Computed values

Crystal	Symmetry	Case	Functional	Remark	net spin moment [Bohr magnetons per atom]	experiment
SrCaTiMnO6	Pmmm	+0.75% biaxial strain in the (001) plane	GGA-PBEsol	-	0.30	-
orthorhombic La2NiO4	#69	(110) biaxial strain, ε = +2.4%	GGA-PBEsol	-	0.00	-
tetragonal Sr2FeNiO6	#123	+3.38% shear, axes [001] and [100]	AM05	doubtful	0.43	unstrained SrFe0.5Ni0.5O3 (alloy, Pm-3m): saturation moment per atom 0.36 μB (5 K, SQUID magnetometry)
trigonal Cu2CoF6	#164	-	r²SCAN	-	0.56	-
K2IrF6	P-3m1	-	r²SCAN	-	0.11	-
Ba2CuSe3	P-6	-	PW91	-	0.14	-
tetragonal Hf2ZrCr2N5	#139	in the Hf2ZrTi2N5 lattice	rSCAN	-	0.60	-
monoclinic CrFeAlSb	#4	uniaxial [001] strain of -1%	GGA-PBE	-	0.99	-